Calculated properties

| Compound | Space group | Theory | Volume [Å³/atom] | measured |
|---|---|---|---|---|
| cubic SrTiO3 | #221 | AM05 | 11.9 | volume 11.91 Å³/atom (diffraction) |
| Cd2Zn3S3Se2 | #160 | Stillinger-Weber (force field) | 22.9 | - |